DFT results

At the DFT-PBEsol level, a (10-11)-oriented Sn2Ca6O surface (P-3m1) (12.3 Å slab) shows a calculated energy band gap of 0.0 eV.
At the DFT-HSE06 level, the (0001) surface of TaZn3 (P63/mmc) (6.7 Å film) shows a calculated energy band gap of 0.0 eV.
According to DFT-HSE06, a (010)-oriented RhTaGe surface (Pnma) (7.7 Å slab) has a calculated energy band gap of 0.0 eV.
According to DFT-HSE06, ZnCdO2 (Cm) has a calculated energy band gap of 1.6 eV.
At the DFT-r2SCAN level, lithium niobite (P6_3/mmc) shows a calculated energy band gap of 1.8 eV.
According to DFT-HSE06, BiSb3O2S4 (Cm) has a calculated energy band gap of 2.1 eV.
According to HISS, a (11-20)-oriented AgSrP surface (P6_3/mmc) (8.7 Å slab) has a calculated energy band gap of 1.1 eV.
At the SCAN+rVV10 level, Ti2Ge (I4/mcm) shows a calculated energy band gap of 0.0 eV.
According to DFT-r2SCAN, a (100)-oriented W4Ta surface (I4/m) (10.7 Å slab) has a calculated energy band gap of 0.0 eV.
According to DFT-r2SCAN, Ba3Fe2O8 (R-3m) has a calculated energy band gap of 0.0 eV.
At the MS-PBEl level, a (001)-oriented GaY2Te surface (Cmcm) (10.3 Å slab) shows a calculated energy band gap of 0.0 eV.
At the DFT-HSE06 level, a sheet of MnSeTe (P3m1) (3 layers) shows a calculated energy band gap of 0.0 eV.
At the DFT-HSE06 level, a (100)-oriented RhRu3 surface (Imm2) (8.1 Å slab) shows a calculated energy band gap of 0.0 eV.
According to DFT-r2SCAN, a (10-10)-oriented SnCa2Te3 surface (P-3m1) (11.6 Å slab) has a calculated energy band gap of 1.1 eV.
According to DFT-HSE06, a (010)-oriented Cu2GeSe2Te surface (Imm2) (11.9 Å slab) has a calculated energy band gap of 0.6 eV.
At the HSE12s level, a (110)-oriented barium divanadate surface (C2/m) (6.2 Å slab) shows a calculated energy band gap of 5.2 eV. In experiments on bulk Ba2V2O7 (P-1), the band gap is 3.09 eV (powder, UV-visible absorption edge).
At the HSEsol level, NiMnS2O8 (P-3m1) shows a calculated energy band gap of 4.7 eV.
According to DFT-HSE06, a (100)-oriented Cu8Ge surface (I4/mmm) (11.4 Å slab) has a calculated energy band gap of 0.0 eV.
At the DFT-HSE06 level, a (110)-oriented AgPd8Te2 surface (C2/m) (7.8 Å slab) shows a calculated energy band gap of 0.0 eV.
At the DFT-HSE06 level, CaAuZn3 (Cmcm) shows a calculated energy band gap of 0.0 eV.
At the DFT-HSE06 level, the (001) surface of LaFeAl4 (Pmma) (20.7 Å film) shows a calculated energy band gap of 0.0 eV.
According to GAM, SnPd4Ag (F-43m) has a calculated energy band gap of 0.0 eV.
According to DFT (LDA), a (11-20)-oriented lithium metaantimonate surface (R-3c) (10.4 Å slab) has a calculated energy band gap of 1.3 eV.
According to mBEEF, In2Cd4CuNaS8 (Amm2) has a calculated energy band gap of 1.0 eV.